Simulation summary

With r2SCAN, we obtain for the neutral V_Ta defect (next to 12 Mn and 4 Ta) in TaMn3 (space group P3m1, No. 156) (36 atoms per supercell) (remark: not the ground state; doubtful) a largest spin moment on one atom of 3.620 μB.
With HISS, we obtain for the (110) facet of Cs2RbFeF6 (space group Fm-3m, No. 225) (13.0 Å thick film) a largest spin moment on one atom of 4.325 μB.
With AM05, we obtain for cubic cesium silver iron chloride (remark: not the ground state) a largest spin moment on one atom of 3.833 μB. In experiments on it, the ordered moment is 3.5 μB (for Fe, 1.5 K, neutron powder diffraction).
With HSE06, we obtain for KScRu2O6 (space group Imm2, No. 44) a largest spin moment on one atom of 1.204 μB.
Calculations on TbOCl (space group P4/nmm) with SOGGA11 yield a largest spin moment on one atom of 5.794 μB.
Calculations on a neutral Sn-on-Se antisite (next to 3 Ca, 1 Mn and 2 Sn) in Ca2MnSnSe4 (space group P2/m) (32-atom cell) with r2SCAN yield a largest spin moment on one atom of 4.632 μB.
With HISS, we obtain for the (100) facet of K2AgVSe4 (space group Fddd, No. 70) (5.9 Å thick film) a largest spin moment on one atom of 2.088 μB.
With HSE06, we obtain for C substituting for O (6-fold site) in Ba3SrTa2O9 (space group P-3m1) (3.7% C) (remark: doubtful: differences from other cells or methods may come from unequal k-meshes, smearings or other settings) a largest spin moment on one atom of 1.208 μB.
Calculations on the (11-20) facet of Pb2TaRuO6 (space group R-3, No. 148) (5.6 Å thick film) with PBEsol yield a largest spin moment on one atom of 0.499 μB.
With PBEsol+SOC, we obtain for LaFe3B4O12 (space group R32) (remark: not the ground state) a largest spin moment on one atom of 4.054 μB and a largest orbital moment on one atom, in size of 0.019 μB.
Calculations on the (111) facet of Tl2ReCl6 (space group Fm-3m, No. 225) (5.6 Å thick film) with r2SCAN (remark: not the ground state) yield a largest spin moment on one atom of 2.042 μB.
Calculations on ReCl2Br2 (space group Immm) with r2SCAN+D3(BJ) yield a largest spin moment on one atom of 1.202 μB.
Calculations on EuSeO3Cl (space group Pnma, No. 62) with HISS yield a largest spin moment on one atom of 5.929 μB.
With r2SCAN+D3(BJ), we obtain for the (111) facet of Rb2ReCl6 (space group Fm-3m, No. 225) (17.2 Å thick film) (remark: not the ground state) a largest spin moment on one atom of 2.055 μB.
Calculations on a sheet of Hf3VTe8 (space group R-3m) (2 layers) with LDA (remark: doubtful) yield a largest spin moment on one atom of 1.398 μB.
Calculations on BaSrMn2F12 (space group R-3m, No. 166) with HSE06 yield a largest spin moment on one atom of 2.670 μB.
Calculations on MgVO3 (space group Cmcm, No. 63) with PBEsol yield a largest spin moment on one atom of 0.992 μB.
With MS1, we obtain for the N_O defect in Rb3WO3F3 (space group R3, No. 146) (1/9 substitution) (remark: doubtful: differences from other cells or methods may come from unequal k-meshes, smearings or other settings) a largest spin moment on one atom of 0.512 μB.
With PBEsol+SOC, we obtain for a sheet of AuCoF6 (space group P-1, No. 2) (thickness 1 layer) a largest spin moment on one atom of 2.948 μB and a largest orbital moment on one atom, in size of 0.097 μB.
Calculations on the (11-20) facet of InZnVF6 (space group P312, No. 149) (10.7 Å thick film) with HISS yield a largest spin moment on one atom of 1.650 μB.
Calculations on chromium selenide bromide (space group Pmmn, No. 59) with TASK yield a largest spin moment on one atom of 3.486 μB.
With r2SCAN, we obtain for a (11-20) film of BaRhTeO6 (around 8 Å in thickness, indices relative to the ordered structure's axes, outermost O exchanged for Se) (remark: doubtful: the cell isn't fully relaxed) a largest spin moment on one atom of 0.529 μB.
With CAM-B3LYP, we obtain for MgMnTeSe (space group Pmm2, No. 25) a largest spin moment on one atom of 4.478 μB.
With PBEsol+SOC, we obtain for the (11-20) surface of TlCrOsO6 (space group P312) (5.1 Å film) a largest spin moment on one atom of 1.004 μB and a largest orbital moment on one atom, in size of 0.014 μB.
Calculations on neptunium triiodide (space group P6_3/m, No. 176) with PBEsol+SOC (remark: not the ground state) yield a largest spin moment on one atom of 3.662 μB and a largest orbital moment on one atom, in size of 4.722 μB.
Calculations on gadolinium tantalate (space group P2/c, No. 13) with PBEsol yield a largest spin moment on one atom of 6.784 μB.
With r2SCAN, we obtain for KVS2O8 (space group R-3, No. 148) a largest spin moment on one atom of 1.859 μB.
Calculations on the neutral V_H defect in InHS (space group P-1, No. 2) (24 atoms per supercell) with DD-r2SCANH (remark: doubtful: differences from other cells or methods may come from unequal k-meshes, smearings or other settings) yield a largest spin moment on one atom of 0.372 μB.
With MS0, we obtain for As substituting for Se (site 5 of 5) in Mg3Cd3Se5Te (space group P3m1) (1 in 20) a largest spin moment on one atom of 0.223 μB.
With HISS, we obtain for the (11-20) surface of SrCoSeO6 (space group P312) (7.3 Å film) a largest spin moment on one atom of 1.858 μB.
Calculations on a sheet of VPt3S3Se5 (space group Cm, No. 8) (thickness 1 layer) with PBEsol yield a largest spin moment on one atom of 1.364 μB.
With HSE06, we obtain for NaRhF6 (space group Fm-3m, No. 225) a largest spin moment on one atom of 1.267 μB.